Simulation summary

zinc-blende GaSb (F-43m) / DFT-PBE (remark: doubtful: the k-mesh, or the interpolation on it, may be too coarse) / shear modulus (Hill average) 18.75 GPa / Young's modulus (Hill average) 49.41 GPa / elastic constant C11 67.36 GPa / elastic constant C12 34.21 GPa / elastic constant C44 20.35 GPa / Poisson's ratio (Hill average) 0.318; vs experiment: shear modulus 34.2 GPa (isotropic average of measured elastic constants), Young's modulus 76 GPa (sphalerite), C11 88.39 GPa (298 K, ultrasonic wave velocities), C12 40.26 GPa (zincblende, 298 K), C44 43.2 GPa (300 K), Poisson's ratio 0.248 (isotropic average of measured elastic constants)
MnBi2Se2Te2 (R-3m), two-dimensional crystal, 1-layer / LDA (VWN) / net magnetic moment 0.7 μB/atom